compound & space group & measured & method & V/N [Å³ per atom] \\
\hline
rhombohedral LaGaO3 & R-3c & volume = 11.91 Å³/atom (diffraction) & r²SCAN & 11.8 \\